Simulation summary

* CaCu5-type Cu5Eu: DFT-r2SCAN net magnetization 1.21 μB per atom [experiment: saturation moment per atom = 1.167 μB (single crystal, 2 K, saturation magnetisation)]
* tetragonal TaO2F (space group P4/mmm, #123): r2SCAN+rVV10 average volume per atom 15.0 Å³ per atom
* famatinite (Cu3SbS4), (102) slab: DFT-r2SCAN surface energy 0.32 J/m^2
* NV⁻ in diamond with side Si and back Si at (−1.4, +0.4, +1)% strain: our DFT code (PBE, 216 sites) axial zero-field splitting (ZFS) constant D 2259 MHz, E (ZFS) 365 MHz, isotropic part of the ¹³C hyperfine tensor at C1 186 MHz
* AlScO3 perovskite: r2SCAN+rVV10 theoretical lowest direct bandgap 5.38 eV
* rhombohedral BePb6I14 (space group R3, #146): rev-vdW-DF2 ρ 5.68 g/cm3, decomposition energy (negative if stable) 40 meV per atom
* H|Ge1Si2|CN at +2.9% strain with 11.5×10¹² electrons per cm²: DFT-r2SCAN band gap change due to the Stark effect 15 meV, applied gate voltage 1.65 V, CET 1.75 nm
* rhombohedral EuLaN2 (space group R-3m, #166): DFT-r2SCAN formation energy from the elements -1.27 eV atom⁻¹
* triclinic MgNaSbO4 (space group P-1, #2), element: Na, temperature: 600, vacancies: 2: PET-MAD corrected by r2SCAN, by classical dynamics base-10 logarithm of the sodium tracer diffusivity D* (or its upper bound) at 600 K and 2% vacancies on the Na sublattice, by MD using a DFT-corrected machine-learning potential -6.46 cm²/s, base-10 logarithm of the partial ionic conductivity of sodium at 600 K with 2% of Na sites unoccupied (value or upper bound) -1.86 log₁₀ of S/cm, activation energy of sodium self-diffusion with 2% vacancies on the sodium sublattice from molecular dynamics with a DFT-corrected interatomic potential 0.31 eV
* CaLaRh2Ge2 (space group Pmma): DFT-r2SCAN net magnetization 0.00 μB per atom
* Si, doped with 10^19 cm⁻³ Ga, grown at 1100 °C: our DFT code (r2SCAN) (remark: an upper limit) log₁₀ of the concentration of compensating charges in cm⁻³ 12
* LiRuSn2 (space group Fm-3m): DFT-r2SCAN average volume per atom 17.2 Å³ per atom
* tetragonal BaLi2I4 (101) (space group P4/nbm, #125): r2SCAN+rVV10 surface energy 0.26 J/m^2
* cubic WTa3C4 (space group Pm-3m, #221): DFT-r2SCAN formation energy from the elements -0.44 eV atom⁻¹
* orthorhombic Au5Ba4Rb (space group Cmcm, #63): DFT-PBE net magnetization 0.00 μB per atom
* monoclinic La8Ca3N9H2 (601) (space group C2/m, #12): r2SCAN+rVV10 surface energy 0.87 J/m^2
* copper containing trace tin at 400 °C: VASP (PBE) solute–vacancy pair binding energy (E_bind) 0.393 eV, barrier height of the exchange jump 0.372 eV, Q (impurity diffusion) 1.51 eV, log10 solute diff. coeff. (cm2/s) -13.34
* tetragonal LuOCl (space group P4/nmm, #129): r2SCAN+rVV10 net magnetization 0.00 μB per atom
* tetragonal Cu5Zr2As5 (space group I4/mmm, #139): the learned potential PET-MAD, at its own relaxed structure and not DFT's equilibrium volume predicted by a machine-learned interatomic potential 15.54 Å³ per atom, formation energy ΔEf with structures relaxed and evaluated by a machine-learned interatomic potential -0.446 eV atom⁻¹, energy relative to competing phases from a machine-learning potential at its own optimized geometries 45 meV per atom
* tetragonal NbBa2O4 (space group I4/mmm, #139): r2SCAN+rVV10 largest site-resolved magnetic moment 0.26 μB, saturation magnetisation μ_0M_s 0.00 T, abs(P(EF)) 0.0 %, energy gain of the FM state over the most stable alternative spin configuration -12 meV per magnetic atom
* tetragonal Ga3CoPr (space group I4mm, #107): DFT (LDA) (remark: 4f moments left out) net magnetization 0.00 μB per atom
* PbCd2F6 (space group P-31m): r2SCAN+rVV10, averaged at 300 K average hole effective mass 1.36 m₀
* vacancy-ordered double perovskite HfCs2I6: DFT-HSE06 theoretical lowest direct bandgap 3.05 eV
* Heusler SnNi2Lu (space group Fm-3m, #225): DFT-r2SCAN ρ 10.70 g/cm3, decomposition energy (negative if stable) 33 meV per atom, cohesive energy of the solid 4.70 eV atom⁻¹, D(EF) 0.59 per eV per atom